Computed values

PBE+D3(BJ) predicts that 1T-TiTe2 in P-3m1 has a formation energy from the elements of -0.70 eV atom⁻¹. As measured, it has a formation enthalpy of -50.9 kcal/mol.
SevenNet-l3i5 (machine-learned potential) gives Pb5S2Se2Te in I-4m2, #119 a formation energy from the elements of -0.35 eV atom⁻¹.
PBE gives Mg2SO4 in P2/c a formation energy from the elements of -1.50 eV atom⁻¹.
SevenNet-0 (machine-learned potential) gives SnGeO4 in P21212, #18 a formation energy from the elements of -1.61 eV atom⁻¹.
LDA gives MnTe2 in P63/mmc (remark: doubtful) a formation energy from the elements of -0.08 eV atom⁻¹. When MnTe2 (Pa-3) is measured, the formation enthalpy is -30 kcal/mol (298 K).
r²SCAN gives Tl3SbTe3 in R3m, #160 (remark: doubtful: it includes the strain energy of another functional's geometry) a formation energy from the elements of -0.24 eV atom⁻¹.
PBEsol gives NiCo2B (nickel cobalt boride) in Pnma, #62 a formation energy from the elements of -0.23 eV atom⁻¹.
MACE-MPA-0+D3(BJ) (machine-learned potential) gives HfTiO4 (hafnium titanate) in P21, #4 a formation energy from the elements of -3.47 eV atom⁻¹. As measured, HfTiO4 (orthorhombic alpha-PbO2 type, disordered, Pbcn) has a formation enthalpy of -2034 kJ/mol (powder, 298 K, oxide-melt solution calorimetry with tabulated oxide enthalpies).
PBEsol gives Cs2Rb2NCl in Pm a formation energy from the elements of -0.31 eV atom⁻¹.
LDA predicts that VTiSi (vanadium titanium silicide) in F-43m, #216 (remark: doubtful: it includes the strain energy of another functional's geometry) has a formation energy from the elements of 0.52 eV atom⁻¹.
PBE predicts that AgTa3O8 in Pmmn (remark: doubtful: it includes the strain energy of another functional's geometry) has a formation energy from the elements of -2.56 eV atom⁻¹.
PBE gives Ti2OTeCl2 in Pmm2, #25 (remark: doubtful: it includes the strain energy of another functional's geometry) a formation energy from the elements of -1.49 eV atom⁻¹.
PBE gives NbWS4 in Cmmm a formation energy from the elements of -0.63 eV atom⁻¹.
SevenNet-l3i5 (machine-learned potential) predicts that Cu2SnO4 in I-42m (remark: doubtful: it relaxed to a cell whose proportions differ from the given one's by over 8%) has a formation energy from the elements of -0.76 eV atom⁻¹.
SCAN gives La2PtZn in P4/mmm (remark: doubtful: it includes the strain energy of another functional's geometry) a formation energy from the elements of -0.81 eV atom⁻¹.
r²SCAN gives CuAlTi2O6 (copper aluminum titanium oxide) in R3, #146 a formation energy from the elements of -2.82 eV atom⁻¹.
PBEsol predicts that PbSiCSn in Pmm2 has a formation energy from the elements of 0.40 eV atom⁻¹.
PBEsol predicts that Li5TaO5 (lithium tantalum oxide) in C2/m, #12 has a formation energy from the elements of -2.40 eV atom⁻¹.
r²SCAN predicts that CaSrZrSnO6 in F-43m has a formation energy from the elements of -2.95 eV atom⁻¹.
PET-OMAD-S (machine-learned potential) gives IrAl in Pnma a formation energy from the elements of -0.60 eV atom⁻¹. Experimentally, IrAl (Pm-3m) has a formation enthalpy of -185.5 kJ/mol, or -0.9613 eV/atom (powder, direct synthesis calorimetry).
r2SCAN+D3(BJ) gives CaGeF4 in P4/nmm, #129 (remark: doubtful: it includes the strain energy of another functional's geometry) a formation energy from the elements of -3.16 eV atom⁻¹.
PET-OMAD-S (machine-learned potential) predicts that Mg2GeSiN4 in Pc, #7 has a formation energy from the elements of -1.00 eV atom⁻¹.
PBE+D4 gives AlGa7PAs7 in Cm, #8 a formation energy from the elements of -0.33 eV atom⁻¹.
PBE predicts that the Ru-Ag compound RuAg in P-6m2, #187 has a formation energy from the elements of 0.58 eV atom⁻¹.